Q: What does r2SCAN give for ordered CuIn0.5Al0.5O2 (P2/m) (-1% biaxial strain parallel to (100))?
A: The computed Eg is 1.40 eV.

Task: estimate the PET-OMat-S (machine-learned potential) result for Co4Ga3Mn (P4/mmm).
Answer: softest optical mode frequency at q = 0 (negative if unstable) 95.57 cm^-1

Task: estimate the r2SCAN result for AlCa4Ni4 (C2/m) (+1.5% biaxial strain parallel to (010)).
Answer: longest Ni bond length in the first coordination shell 2.657 Å and lattice strain perpendicular to the (010) planes -0.933 %

Task: estimate the PET-OMat-S (machine-learned potential) result for MgLa2NbO6 (R-3) (remark: without LO-TO splitting).
Answer: ω_max(Γ) 690 cm^-1

Q: What does r2SCAN+D3(BJ)+SOC give for AsBi2Cd6Ti15 (Fmmm)?
A: The DOS near EF (about ±0.4 eV) is 0.924 states/eV per atom.

Q: What does HSE06 give for TiSiO4 (I-4m2)?
A: The computed Eg (direct) is 4.015 eV.

Task: estimate the r2SCAN result for CuPd2Sn (P4/mmm).
Answer: cell volume per atom 15.4 Å3/atom

Q: What does GW (G0W0@r2SCAN) give for Ag2Cl6Ti (R-3)?
A: The computed Eg (direct) is 3.196 eV.

Task: estimate the GW (G0W0@r2SCAN) result for In2GaBNP3 (P1) (+2% biaxial strain in the (010) plane, other dimensions held).
Answer: computed Eg 0.64 eV

Q: What does r2SCAN give for Ca2O8V3 (C2/m)?
A: The maximum site-projected spin moment is 0.866 Bohr magnetons.

Q: What does HSE06+D3 give for SbScSe3 (P2_1/m) (+0.8% biaxial strain parallel to (001))?
A: The cell volume per atom is 26.8 Å3/atom.

Experimentally, CuCrO2 (R-3m) has an ordered moment of 2.8 μB (for Cr, give or take 0.2, the largest moment of an elliptical helix, at 5 K, by neutron diffraction, on a single crystal).
Q: What does LDA+U give for copper(I) chromite (P6_3/mmc) (↑↓↑↓ spin order)?
A: The maximum site-projected spin moment is 2.502 Bohr magnetons and the total energy with respect to the solution started from parallel spins is -0.130 meV per Cr atom.

Q: What does r2SCAN give for AlCaLaSn (Amm2)?
A: The vt (polycrystal) is 2.590 km s⁻¹ and the θD from the mean sound velocity is 274.4 K.

Task: estimate the HSE06 result for ordered Ba0.5Sr0.5NiZnGe2 (C222) (12 GPa).
Answer: cell volume per atom 17.2 Å3/atom

Q: What does SevenNet-l3i5 (machine-learned potential) give for Pd5CuP (P4/mmm)?
A: The E_form is -0.32 eV/atom.

Task: estimate the r2SCAN+SOC result for Sc4Sb2BiP (P-3m1).
Answer: computed Eg 0.00 eV

Task: estimate the WC result for CuF6Mo (R-3).
Answer: DOS near EF (about ±0.2 eV) 0.713 states/eV per atom, spin polarisation of the electronic states near the Fermi level 100 % and maximum site-projected spin moment 1.093 Bohr magnetons

Task: estimate the WC result for LaAu4In3 (P4/mmm).
Answer: DOS near EF (about ±0.2 eV) 0.494 states/eV per atom

Task: estimate the HSE06+D3 result for phosphorus(III) fluoride (Ama2) (+1.5% biaxial strain parallel to (100)).
Answer: computed Eg 7.31 eV

Q: What does r2SCAN give for Ag12Zn3Sn (P4/mmm)?
A: The computed Eg is 0.00 eV.

Q: What does r2SCAN give for Ca2CuAgMnO2S2 (I-4m2)?
A: The E_form is -1.68 eV/atom.

Q: What does r2SCAN give for Cs2I6Po (Fm-3m) (+4.5% equibiaxial strain in (110), other strain components zero)?
A: The average nearest-neighbour interatomic distance is 3.295 Å, the shortest I–X distance (X in the first shell) is 3.022 Å and the longest I bond length in the first coordination shell is 3.029 Å.

Q: What does r2SCAN give for AuCaLaSSe2 (Cmcm)?
A: The longest Au bond length in the first coordination shell is 2.604 Å.

Task: estimate the PET-OMat-S (machine-learned potential) result for ZrNb3AlN5 (Imm2).
Answer: cell volume per atom 10.8 Å3/atom